With PBE, we obtain for wurtzite mercury sulfide in P6₃mc a V/N of 26.9 A^3/atom. In experiments on HgS (F-43m), the volume is 25.05 Å³/atom (diffraction).

With PBEsol, we obtain for a neutral H interstitial in AlBN2 in P3m1 (under -1% of biaxial strain in the (0001) plane, 36-atom cell) a largest displacement magnitude among host-lattice atoms of 0.503 Å.

Calculations on a neutral vacant nickel site (site 4 of 4) in Ti₃CoNi₄Si₄ in Pm (24-atom supercell, referenced to the pure elements) with MACE-MPA-0 (machine-learned potential) yield a formation energy E_f of 2.25 eV.

Calculations on an ultrathin sheet of Pb₃Br₄Cl₂ with PBE yield an E_vac − E_CBM of 4.27 eV.

Calculations on an ultrathin sheet of W₂HfMoS₄Se₄ in Pm (1 ML) with PBE+D3(BJ) (remark: doubtful) yield a vacuum work function of 5.60 eV.

Calculations on Y₂ScInN₄ in Cm with optB88-vdW yield a computed minimum direct band gap of 1.379 eV.

Calculations on rock-salt zirconium nitride in Fm3̄m with AM05 yield an average DOS within approximately ±0.2 eV of the Fermi level of 0.316 states/eV per atom and a mean Fermi velocity ⟨v_F⟩ of 10.67 10⁵ m/s.

With r2SCAN, we obtain for a L12 scandium trialuminide(111) slab (t_film = 14.1 Å) a vacuum work function of 4.39 eV.

Calculations on In₃Al₂GaN₆ in C2/m with PBE yield a bulk modulus B of 192 GPa.

With PBE, we obtain for HgZnSe2 in P63mc an a-axis lattice constant of 4.221 Å, a lattice parameter c of 13.99 Å, a crystal density of 6.522 g/cc, a nearest-neighbor distance averaged over all atoms of 2.545 Å and a closest atom–atom distance of 2.479 Å.

With PBE, we obtain for a TlInP₂(112̄0) slab in R3m (t_film = 10.7 Å) an E_vac − E_CBM of 4.52 eV.

Calculations on WSiC2 in P3m1 with PBEsol yield a computed band-gap energy of 0.00 eV.

Calculations on an anatase-type iridium oxide(110) slab (t_film = 6.8 Å) with PBEsol yield an average DOS within approximately ±0.2 eV of the Fermi level of 0.729 states/eV per atom.

Calculations on Fe6As2P in P-6 with PET-OMat-S (machine-learned potential) yield a Hill-averaged shear modulus G_H of 53.65 GPa, an aggregate Young's modulus Y (VRH) of 144.7 GPa, a highest Gamma-point phonon wavenumber of the calculated cell of 388.5 cm^-1 and an excess enthalpy over a mechanical mixture of P6̄2m Fe₂P and P6̄2m Fe₂As of 13.39 meV per atom.

Calculations on a neutral vacant oxygen site (next to 2 Ru) in K₂RuMoO₆ in P4/mmm (30 atoms per supercell) with r2SCAN yield an average DOS within approximately ±0.4 eV of the Fermi level of 0.334 states/eV per atom.

With PET-OMAD-S (machine-learned potential), we obtain for Sb substituting for In (site 2 of 2) in InGa2N3 in P3m1 (1 in 6) a substitutional energy of 1.70 eV.

With PBEsol, we obtain for Li4ClF3 in Pm-3m (remark: doubtful: the cell and its end members may not have kept one structure) an excess enthalpy over a mechanical mixture of Fm3̄m LiF and Fm3̄m LiCl of 158.8 meV per atom.

Calculations on a copper atom occupying a palladium lattice site in PtPdSi in F4̄3m (substitution level 1/8) with MACE-MPA-0 (machine-learned potential) yield a substitutional energy of 0.93 eV.

With r2SCAN, we obtain for the (100) surface of B19 WIr in Pmma (6.7 Å film) an average DOS within approximately ±0.2 eV of the Fermi level of 0.905 states/eV per atom.

With PBEsol, we obtain for a NaLaTe₂(101̄0) slab in R3̄m (t_film = 5.3 Å) a VBM depth below vacuum of 4.54 eV.

Calculations on ScIn₃Si₄O₁₄ in C2 with PBEsol (remark: doubtful) yield a directional harmonic mean hole mass ⟨1/m_h*⟩⁻¹ of 2.304 m0.

Calculations on VMoGe₄ in P2₁/m with PET-OMat-S (machine-learned potential) (remark: without LO-TO splitting) yield a maximum zone-center phonon frequency (no LO-TO splitting) of 306 cm^-1.

Calculations on MoVS4 in Pmma with optB88-vdW (remark: doubtful) yield an average DOS within approximately ±0.4 eV of the Fermi level of 0.473 states/eV per atom.

With PBE, we obtain for N substituting for O in MgO in Fm-3m (1 in 27) a substitutional energy of 6.00 eV.